crystal  space group  system  method  remark  result  lab value
SnReSSe₃  No. 6  -  optB88-vdW  doubtful: it includes the strain energy of another functional's geometry  formation energy -0.24 eV per atom  -
V4Nb2MoWSe16  Amm2  -  BEEF-vdW  doubtful: it includes the strain energy of another functional's geometry  formation energy -0.67 eV per atom  -
intermetallic RuAl₂  No. 225  -  MACE-MPA-0 (machine-learned potential)  -  longitudinal speed of sound in a polycrystal 5.727 km/s; transverse speed of sound in a polycrystal 2.501 km/s; elastic Debye temperature 327.7 K  RuAl2 (orthorhombic TiSi2 type, Fddd): Debye temperature 520 K (ceramic, from elastic constants, ultrasonic pulse echo)
C₁₂H₁₆NiO₂S₈  No. 2  -  PET-MAD-S 1.6+D3(BJ) (machine-learned potential)  -  lowest optical phonon at the zone centre (negative if imaginary) -118.9 cm⁻¹  -
Li₂Ba₂AsBi  No. 51  -  GGA-PBEsol  -  calculated band gap 0.52 eV  -
HgMoF₆ (mercury molybdenum fluoride)  No. 166  -  r2SCAN+rVV10  -  calculated smallest direct gap 0.570 eV  -
ordered AlP₀.₄As₀.₂Sb₀.₄  No. 44  -  PET-OMAD-S (machine-learned potential)  -  bulk modulus 65 GPa  -
C₄H₇BrINS₂  No. 9  pressure: 3 GPa  DSH  -  calculated smallest direct gap 4.310 eV  -
intermetallic Mo₄Ag₃  No. 69  -  GGA-PBEsol  -  formation energy 0.42 eV per atom  -
SrSbS₄  No. 2  -  WC  -  formation energy -0.82 eV per atom  -
NaCaLuH6  P-6  +0.8% biaxial strain in the (11-20) plane  r²SCAN  doubtful  hole mass (harmonic mean over directions) 1.414 m_e  -
Pd3Se4  Fd-3m  on the lattice of Mn3Se4  PET-OMat-S (machine-learned potential)  -  shear modulus (Hill average) 19.81 GPa; Young's modulus (Hill average) 54.20 GPa; elastic constant C11 91.06 GPa; elastic constant C12 56.98 GPa; elastic constant C44 21.91 GPa; Poisson's ratio (Hill average) 0.368  -